DFT results

Task: estimate the r²SCANh result for Lu2MgTiO6 (space group Pmc21).
Answer: volume 12.1 Å³/atom

Q: What does r2SCAN give for Fe2GeSe4 (space group Pmn21)?
A: The volume is 24.4 Å³/atom.

Task: estimate the r2SCAN result for Pa2O5 (space group I4/m).
Answer: volume 13.7 Å³/atom

Task: estimate the r²SCAN+rVV10 result for BaSiOS2 (space group P21).
Answer: volume 23.9 Å³/atom

Task: estimate the r2SCAN result for Na4MoO5 (space group F-43m).
Answer: volume 19.6 Å³/atom
In the lab, Na4MoO5 (P-1) shows a volume of 12.72 Å³/atom (diffraction).

Task: estimate the r2SCAN result for TaBeB4 (space group Cmmm).
Answer: volume 8.1 Å³/atom

Task: estimate the r2SCAN result for CuRuF8 (space group P-1).
Answer: volume 12.8 Å³/atom

Task: estimate the r2SCAN result for USi (space group Pnma).
Answer: volume 18.8 Å³/atom

Task: estimate the r²SCAN+rVV10 result for Mo3N4S7Cl4 (space group P1) (no spin).
Answer: volume 23.8 Å³/atom

Task: estimate the r2SCAN result for Zn2VN3 (space group Cmc21).
Answer: volume 11.5 Å³/atom

Q: What does r2SCAN give for LiZr2N3 (space group R-3m)?
A: The volume is 12.5 Å³/atom.

Q: What does r2SCAN give for L21 Ru2TiAl?
A: The volume is 13.9 Å³/atom.

Task: estimate the r2SCAN result for CoFeS4 (space group P21/c).
Answer: volume 13.6 Å³/atom

Q: What does PBE give for PrNiGe (space group P63/mmc)?
A: The volume is 20.9 Å³/atom.

Q: What does PBE give for Rh2VAl (space group Fm-3m)?
A: The volume is 13.9 Å³/atom.

Q: What does r2SCAN give for Pb6Cu2Sn2Se9 (space group R-3m)?
A: The volume is 26.8 Å³/atom.